Crystal; Symmetry; System; Method; Theoretical bandgap energy [eV]; experimental value
Li2CaGeO4; I-42m; biaxially strained by -0.5% in the (001) plane; GW (G0W0@PBE); 6.7; -
HfNb7C2N6; Pmm2; P = 5 GPa; revTPSS; 0.0; -
ordered Ba0.5Sr0.5HfO3; P4/mmm; under uniaxial strain of +1.2% in the [110] direction; PBEsol; 3.5; -
CoNb2O6; P42/mnm; -; LDA; 0.0; -
CuPt-ordered In0.5Ga0.5Sb; -; -; revPBE; 0.0; In0.5Ga0.5Sb (alloy, F-43m): band gap 0.43 eV
CaF2-type CoSi2; -; -; rSCAN; 0.0; -
WSTe; P-6m2; biaxially strained by -2.4% in the (0001) plane; B3PW91; 0.8; -
CoAl3; P4/mmm; biaxially strained by +1.6% in the (001) plane; LDA; 0.0; -
Ag3CuAl8; C222; -; RPBE; 0.0; -
CoNi3Si8; Cmmm; under uniaxial strain of +1.6% in the [010] direction; PBEsol; 0.0; -
γ-GaSe; -; -; r²SCAN+D4; 1.2; band gap 2.0 eV
ordered Ga0.25Al0.75N; Pmm2; -; GW (G0W0@PBEsol); 4.5; Ga0.25Al0.75N (alloy, P63mc): band gap 5.2 eV (film, doped, 295 K, photoluminescence)
Rh2O3(II)-type In2O3; -; under uniaxial strain of -1.2% in the [001] direction; PBEsol; 0.9; unstrained In2O3 (Ia-3): band gap 2.62 eV (single crystal, indirect forbidden transition, optical absorption)
ordered Mg0.625Cd0.375S; P-4; -; PBEsol; 2.4; -
GeZrO3; Amm2; -; PBE; 2.5; -
hawleyite (CdS); -; biaxially strained by -3% in the (111) plane; HSE06@PBE; 1.9; unstrained CdS (cubic, F-43m): band gap 2.5 eV (direct)